| formula | symmetry | case | method | volume [Å³/atom] | experiment |
|---|---|---|---|---|---|
| hcp Zn | P63/mmc | +3% biaxial strain in the (11-20) plane | DFT-LDA | 14.5 | unstrained Zn (P63/mmc): volume = 15.21 Å³/atom (diffraction) |